| Crystal | Space group | System | experimental value | Method | Remark | Result |
|---|---|---|---|---|---|---|
| Sr3Ga3Ge2TaO14 | P321, trigonal | (10-10)-oriented surface | - | DFT (r2SCAN) | - | surface energy 0.99 J m-2 |
| Ca5Bi3O | Cmcm, orthorhombic | - | - | hybrid DFT (HSE06) | - | net magnetic moment μ 0.00 μB/atom |
| SrRhBi | P21/c | - | - | DFT (r2SCAN) | - | enthalpy of formation -0.64 eV per atom |
| AgNiF5 | C2/c, monoclinic | (201)-oriented surface | - | r2SCAN+U | - | surface energy 0.44 J m-2 |
| TbPt2Cu3 | P6/mmm, hexagonal | wavelength: 1240, thickness: 200 | - | r2SCAN, from the optical spectrum | - | ħω_p (Drude) 4.61 eV |
| GeSiO4 | P3121, trigonal | - | - | MPB, on r2SCAN with the gap of HSE06 | - | short-wavelength limit of anomalous group-velocity dispersion in a waveguide 654 nm |
| Ba6AgO2 | C2/m, monoclinic | - | - | hybrid DFT (HSE06) | - | net magnetic moment μ 0.00 μB/atom |
| Cd3BeSe4 | P-43m, cubic | - | - | DFT (r2SCAN) | - | volume per atom 25.4 Å^3/atom |
| KSbB2O6 | Cc, monoclinic | - | - | TASK | - | calculated energy difference ΔE_g between the smallest direct and fundamental band gaps in TASK 0.22 eV |
| AgFe2Mo3O12 | P-1 | gap: HSE06, wavelength: 589, thickness: 30 | - | r2SCAN+U with independent particles and HSE06's gap, at long wavelengths | - | long-wavelength refractive index (IPA) 2.21; static birefringence Δn (IPA) 0.117 |
| Li7W5O16 | P1, triclinic | - | - | r2SCAN+U | without LO-TO splitting | highest optical phonon frequency at Γ 910 cm⁻¹ |
| In5Te6 | R-3m, rhombohedral | - | - | r2SCAN+rVV10 | - | unscreened plasma frequency along a 4.86 eV; b-axis plasma energy ħω_p 4.86 eV; plasma frequency ω_p along c 1.96 eV; max. eigenvalue of the ω_p tensor 4.86 eV |
| CaHf(AsO4)2 | C2/m, monoclinic | - | - | r2SCAN+rVV10 | - | net magnetic moment μ 0.00 μB/atom |
| SrMg2Bi2 | P-3m1, trigonal | temperature: 300 | - | Boltzmann equation in PBEsol | - | mean κ_L at room temperature (BTE, PBEsol) 4.31 W/m-K; phonon thermal conductivity κ_ph in the direction where it is lowest, from the Boltzmann equation with the PBEsol functional at room temperature 4.27 W/m-K; PBEsol-BTE phonon thermal conductivity anisotropy factor (maximum/minimum) at room temperature 1.03; mean relative phonon linewidth at room temperature (BTE, PBEsol) 1.14 %; fraction of lattice thermal conductivity due to wave-like tunneling at room temperature from the Boltzmann transport equation with PBEsol 1.20 % |
| CdInPS | R3m | temperature: 300 | - | Boltzmann equation in PBEsol | - | mean κ_L at room temperature (BTE, PBEsol) 18.20 W/m-K; phonon thermal conductivity κ_ph in the direction where it is lowest, from the Boltzmann equation with the PBEsol functional at room temperature 17.32 W/m-K; PBEsol-BTE phonon thermal conductivity anisotropy factor (maximum/minimum) at room temperature 1.08; mean relative phonon linewidth at room temperature (BTE, PBEsol) 0.64 %; fraction of lattice thermal conductivity due to wave-like tunneling at room temperature from the Boltzmann transport equation with PBEsol 0.38 % |
| Ba2MnTeO6 | Fm-3m, cubic | - | volume 13.82 Å³/atom (2 K, diffraction) | r2SCAN+U | - | volume per atom 13.9 Å^3/atom |
| Mn2Fe3 | C2/c | - | - | DFT (r2SCAN) | - | volume per atom 13.3 Å^3/atom |
| La3AlS6 | Cmc21, orthorhombic | - | - | AMSET without the carriers' screening of phonons (r2SCAN's bands fitted to HSE06's, with spin-orbit coupling) | - | AMSET-calculated hole mobility μ_h at 900 K 1 cm²/(V s); p-type PF_max (AMSET, 900 K) 2.2 μW/(cm K²); Seebeck coefficient calculated with AMSET at 900 K and a hole concentration of 10¹⁹ cm⁻³ 491 uV/K; figure of merit zT at 900 K and optimal hole doping, using an assumed value of κ_l 0.18; second-best-axis μ_p at 900 K computed with AMSET 0.0 cm²/(V s); intrinsic hole–polar-phonon scattering rate at 900 K 793.6 per ps |
| hexagonal InGaO3 | P63/mmc, hexagonal | - | - | BSE on r2SCAN | - | O K-edge linear dichroism 0.90 Mb; Bethe-Salpeter exciton binding energy E_b of the first O 1s absorption peak -2.6 eV |
| Ta4W3Ru | Im-3m, cubic | spin-orbit: if heavy | - | Ziman's formula (on r2SCAN's electron-phonon coupling, with PBEsol's spin-orbit correction) | - | (1/ρ)(dρ/dT) of the phonon-limited resistivity at room temperature in r2SCAN with any SOC correction 0.365 % per K |
| ErZnAsO | P4/nmm, tetragonal | - | - | DFT (r2SCAN) | 4f moments left out | net magnetic moment μ 0.00 μB/atom |
| HfZr5N5 | C2/m, monoclinic | (101)-oriented surface | - | DFT (r2SCAN) | - | workfunction 2.53 eV |
| Ti5As3 | Pnma | - | - | DFT (r2SCAN) | - | bulk modulus B 144 GPa |
| ZnAl2GeN4 | Pmn21, orthorhombic | temperature: 300 | - | DFT (r2SCAN) | - | lattice thermal conductivity along the c axis at room temperature (BTE, r2SCAN) 74.42 W/m-K |